| Formula | Symmetry | Case | experiment | Theory | Remark | Result |
|---|---|---|---|---|---|---|
| InGa3Sb4 | No. 156 | - | - | PET-MAD-S 1.6 (machine-learned potential) | - | V/N 30.4 Å^3/atom |
| TiNbCo4 | No. 166 | - | - | MACE-MPA-0 (machine-learned potential) | - | E_f -0.23 eV atom⁻¹ |
| Ag2ClBr | Amm2 | - | - | HSE06@PBE | - | calculated E_g^dir 2.743 eV |
| PdNi7Ge4Si4 | No. 6 | +1.6% axial strain along [001] at fixed cross-section | - | DFT-r2SCAN | - | DOS within ~0.4 eV of E_F 0.302 states/eV per atom; strain energy per atom 2.220 meV/atom; σ (uniaxial, tension positive) 3.271 GPa |
| half-Heusler TiPtGe | F-43m | - | - | PET-MAD-S 1.6+D3(BJ) (machine-learned potential) | - | V/N 17.3 Å^3/atom |
| GaAl5N6 | No. 157 | (11-20) biaxial strain, ε = +2% | - | DFT-PBE | - | lowest optical phonon frequency at Γ (imaginary shown as negative) 198.4 cm-1; average high-frequency dielectric constant 4.827; orientationally averaged refractive index in the long-wavelength limit 2.197 |
| BaPbHf2O6 | No. 123 | +6.75% shear deformation between [110] and [001] | - | GLLB-SC | - | calculated band gap E_g 5.99 eV |
| HfGe3Si2N8 | No. 6 | - | - | DFT-PBEsol | doubtful: it includes the strain energy of another functional's geometry | E_f -0.64 eV atom⁻¹ |
| BaCa2Sn3O9 | No. 123 | - | - | rigid-ion Morse (force field) | - | lowest optical phonon frequency at Γ (imaginary shown as negative) -45.16 cm-1 |
| bcc Fe | Im-3m | - | shear modulus = 84 GPa (α, bcc), Young's modulus = 197 GPa (298 K), C11 = 234 GPa (bcc, single crystal, 298 K) | DFT-r2SCAN | - | DOS within ~0.2 eV of E_F 0.750 states/eV per atom; ⟨v_F⟩ 4.435 10⁵ m/s; spin polarization near E_F -67.43 %; G_H 66.97 GPa; polycrystalline Young's modulus (Hill) 179.1 GPa; c11 232.7 GPa |
| ScAlN2 | No. 123 | +1.5% shear deformation between [100] and [001] | - | GW (G₀W₀@PBE) | - | calculated band gap E_g 1.77 eV |
| Mo2W3N5 | No. 187 | - | - | PET-OMat-S (machine-learned potential) | - | E_f -0.29 eV atom⁻¹ |
| GaAl2P3 | No. 119 | (100) biaxial strain, ε = +1% | - | GW (G₀W₀@PBEsol) | - | calculated E_g^dir 2.546 eV |
| InAlPSb | No. 25 | (001) biaxial strain, ε = +1% | - | PET-OMat-S (machine-learned potential) | - | V/N 28.3 Å^3/atom |
| CdZn2Te3 | No. 156 | P = 2 GPa | - | PET-MAD-S 1.6 (machine-learned potential) | - | V/N 29.4 Å^3/atom |
| BaCuRuAs2 | No. 119 | [001] axis strained uniaxially by +2% | - | DFT-PBE | - | DOS within ~0.2 eV of E_F 0.760 states/eV per atom; strain energy per atom 1.204 meV/atom; σ (uniaxial, tension positive) 0.895 GPa |
| hexagonal ZnTe | No. 186 | - | ZnTe (P63mc): band gap = 2.3 eV (nanostructure, micro-photoluminescence of single nanowires at room temperature) | WC | - | calculated band gap E_g 1.54 eV |
| GaSbP2 | No. 115 | - | - | MACE-MPA-0 (machine-learned potential) | - | lowest optical phonon frequency at Γ (imaginary shown as negative) 49.73 cm-1 |
| AsSb3 | No. 8 | (100) biaxial strain, ε = +1% | - | DFT-r2SCAN | doubtful | DOS within ~0.2 eV of E_F 0.030 states/eV per atom |
| CaZnO2 | No. 166 | - | - | rigid-ion Morse (force field) | - | c44 88.47 GPa; VRH Poisson's ratio 0.301; longitudinal acoustic velocity (polycrystalline average) 6.716 km/s; polycrystalline shear wave velocity 3.586 km/s; elastic Debye temperature θ_D 532.2 K |
| PtGe4 | No. 68 | - | - | PET-MAD-S 1.6 (machine-learned potential) | - | bulk elastic modulus 92 GPa |
| TaSe2 | - | sheet, -3% uniaxial strain along a shortest lattice vector | - | DFT-r2SCAN | - | workfunction 5.46 eV |
| Sc2AlIn3N6 | C2/m | +3.38% shear strain between [100] and [010] | - | PET-OMAD-S (machine-learned potential) | - | strain energy per atom 4.970 meV/atom; shear stress 4.126 GPa |
| MnO2 | Fd-3m | - | - | CHGNet 0.3.0 (machine-learned potential) | not the ground state | longitudinal acoustic velocity (polycrystalline average) 5.358 km/s; polycrystalline shear wave velocity 3.079 km/s; elastic Debye temperature θ_D 447.7 K |